crystal & symmetry & system & theory & remark & result & experimental value \\
\hline
FeO$_{6}$Sr$_{2}$V & P4/mmm & - & GGA-PBE & - & density of electronic states g(E) within roughly 0.2 eV on either side of the Fermi level 0.247 states/eV per atom; spin polarisation of the electronic states near the Fermi level -34.32 %; maximum local spin moment 3.371 Bohr magnetons & - \\
HfO$_{6}$Pb$_{2}$Zr & Pmm2 & +1% biaxial strain in the (001) plane & HSE06@PBE & - & calculated direct band gap 3.595 eV & - \\
CdO$_{3}$Sn & Cm & -1% biaxial strain in the (100) plane & GGA-PBE & - & maximum distance from Cd to its first-shell neighbors 2.348 angstrom; out-of-plane strain ε$_{⊥}$ for the (100) orientation 0.778 % & - \\
PtSiTi & F$\bar{4}$3m & -2.4% biaxial strain in the (001) plane & GGA-PBE & without LO-TO splitting & highest-frequency Γ mode without LO–TO splitting 305 cm-1 & - \\
Cl$_{12}$Cs$_{4}$PbSn & P4/mmm & - & HSEsol & - & calculated bandgap energy 2.78 eV & - \\
hexagonal NNi$_{3}$ & - & - & GGA-PBE & - & cell volume per atom 9.9 Å^3/atom & - \\
1T-Se$_{2}$Ti & P$\bar{3}$m1 & -1.5% biaxial strain in the (0001) plane & r²SCAN & - & calculated bandgap energy 0.00 eV & unstrained Se2Ti (P-3m1): band gap = 0.07 eV \\
Li$_{4}$O$_{6}$TaY & C2 & +0.8% uniaxial strain along [100] & SevenNet-0 (machine-learned potential) & - & cell volume per atom 10.6 Å^3/atom & - \\
HfS$_{2}$Se$_{2}$W & - & 2D form, on the lattice of HfZrS2Se2 & PW91 & - & density of electronic states g(E) within roughly 0.2 eV on either side of the Fermi level 0.762 states/eV per atom & - \\
Al$_{2}$Co$_{2}$Cu & I4/mmm & - & GGA-PBE & doubtful: it includes the strain energy of another functional's geometry & heat of formation -0.24 eV per atom & - \\
GeSi & R$\bar{3}$m & - & HSE & - & calculated direct band gap 1.224 eV & - \\
SeTe$_{3}$W$_{2}$ & P$\bar{3}$m1 & P-3m1 order with 20% unlike pairs & PET-OMat-S+D3(BJ) (machine-learned potential) & - & compression modulus 51 GPa & - \\
AlInN$_{2}$ & P3m1 & - & PBE0 & - & calculated direct band gap 2.319 eV & Al0.5In0.5N (alloy, wurtzite, P63mc): optical gap = 2.56 eV (film, sputtered on sapphire, degenerate n-type 10^20-10^21 cm-3, Burstein-Moss shifted) \\
TiBiFe2O6 & R3 & -1% biaxial strain in the (11-20) plane & GGA-PBEsol & - & cell volume per atom 11.2 Å^3/atom & - \\
N$_{2}$NbRu & P4/mmm & at 6 GPa & GGA-PBE & - & cell volume per atom 10.2 Å^3/atom & - \\
PbSe$_{2}$Sr & R$\bar{3}$m & on the lattice of CaPbSe2 & GGA-PBEsol & - & average nearest-neighbor distance 3.004 angstrom; average distance from the Sr site to its 6 nearest neighbors 3.002 angstrom & - \\